Simulation summary

With PET-OMat-S (machine-learned potential), we obtain for PdCuIn4 (No. 97) (remark: without LO-TO splitting) a highest zone-center phonon of 177 cm-1.

Calculations on Pb2ZrTiO6 (PZT 50/50) (No. 38) (-0.75% (001) biaxial strain) with MACE-MPA-0 (machine-learned potential) yield an energy relative to the unstrained cell of 0.533 meV/atom and a mean in-plane stress, positive in tension of -0.782 GPa.

Calculations on ordered Si0.5Sn0.5 (No. 225) with PET-OMAD-S (machine-learned potential) yield an energy relative to the Cm structure of 3.43 meV/atom.

Calculations on CaMgF2I2 (No. 166) (fixed CaCdF2I2 cell) with HSE06@PBE yield a calculated band gap of 4.28 eV.

With r²SCAN, we obtain for YLuO3 (R-3c) a formation energy of -3.69 eV/atom.

Calculations on Hf3TiO8 (P2/m) (on the lattice of Hf3ZrO8) with r²SCAN yield a mean distance to the nearest neighbour of 2.063 Å and a mean distance from the Ti site to its 6 nearest neighbours of 2.031 Å.

With LAK, we obtain for Al2InGaO6 (No. 146) (P = 4 GPa) (remark: doubtful: the cell isn't fully relaxed) an electron effective mass of 0.32 m_e.

With PBEsol, we obtain for Hf2Ti3SiCN3 (No. 44) (P = 6 GPa) a volume of 12.1 Å³/atom.

Calculations on rocksalt hafnium nitride (+1.5% (001) biaxial strain) with SCAN yield a volume of 11.6 Å³/atom. Experimentally, unstrained HfN (Fm-3m) has a volume of 11.53 Å³/atom (diffraction).

Calculations on ordered Si3.5Ge1.5C2 (No. 44) (-1.5% (001) biaxial strain) with MACE-MPA-0 (machine-learned potential) (remark: doubtful: it relaxed to a cell whose proportions differ from the given one's by over 8%) yield a volume of 14.0 Å³/atom.

Calculations on GaAs (F-43m) (on the lattice of GaP) with SevenNet-l3i5 (machine-learned potential) (remark: without LO-TO splitting) yield a highest zone-center phonon of 261 cm-1. In the lab, unstrained GaAs (F-43m) shows a highest zone-centre phonon of 268.2 cm⁻¹ (far-infrared ellipsometry).

With LDA, we obtain for AgPb4O4Cl (P4/n) (-0.75% biaxial strain in the (001) plane) a calculated band gap of 2.07 eV.

Calculations on NbCrCN (No. 156) (+1% (11-20) biaxial strain) with PBEsol yield a density of states within about 0.2 eV of the Fermi level of 0.217 states/eV per atom, an energy relative to the unstrained cell of 4.085 meV/atom and a mean in-plane stress, positive in tension of 6.996 GPa.

With r²SCAN, we obtain for HfO2 (hafnium oxide) (No. 29) (remark: doubtful: it includes the strain energy of another functional's geometry) an energy relative to the Pbca structure of 12.49 meV/atom.

With r²SCAN, we obtain for Ba2ScTaO6 (No. 123) a calculated smallest direct gap of 1.664 eV. In experiments on Ba2ScTaO6 (Fm-3m), the band gap is 4.66 eV (powder, diffuse reflectance).

With SevenNet-0 (machine-learned potential), we obtain for Co2NiIn (I4/mmm) an elastic constant C44 of 41.19 GPa and a Poisson's ratio (Hill average) of 0.407.

With PBE, we obtain for GdInN2 (R-3m) (+3% biaxial strain in the (0001) plane) a volume of 14.8 Å³/atom.

With PBE, we obtain for Ba2ZrTiO6 (No. 99) (+3% biaxial (110) strain at constant perpendicular cell length) a calculated band gap of 1.68 eV. Experimentally, unstrained Ba2ZrTiO6 (alloy, Pm-3m) has a band gap of 3.3 eV (diffuse reflectance).

With PBEsol+D3(BJ), we obtain for Zn7S4Se3 (R3m) a formation energy of -0.74 eV/atom.

With GFN1-xTB (tight binding), we obtain for ordered Sn0.125Ge0.75Si0.125 (No. 156) (+3% uniaxial deformation along [0001]) a volume of 25.3 Å³/atom.

Calculations on ordered ZnS0.5Se0.5 (No. 156) (+0.5% uniaxial deformation along [0001]) with Stillinger-Weber (force field) yield an energy relative to the unstrained cell of 0.161 meV/atom and a uniaxial stress, positive in tension of 0.469 GPa.

With GFN1-xTB (tight binding), we obtain for zinc-blende AlP (F-43m) (+1.6% uniaxial strain along [110]) an energy relative to the unstrained cell of 1.616 meV/atom and a uniaxial stress, positive in tension of 1.485 GPa.

Calculations on Mg2ZnO3 (P-6m2) (+2.4% uniaxial strain along [1-100], other dimensions held) with PBE yield a lowest optical phonon at the zone centre (negative if imaginary) of 99.65 cm⁻¹, a mean electronic relative permittivity of 3.580 and a long-wavelength refractive index (mean over directions) of 1.892.

With LDA, we obtain for CuO (cupric oxide) (No. 131) (remark: without LO-TO splitting) a highest zone-center phonon of 569 cm-1. Experiment gives CuO (monoclinic (tenorite), C2/c) a highest zone-centre phonon of 625 cm⁻¹ (powder, 300 K, Raman spectroscopy).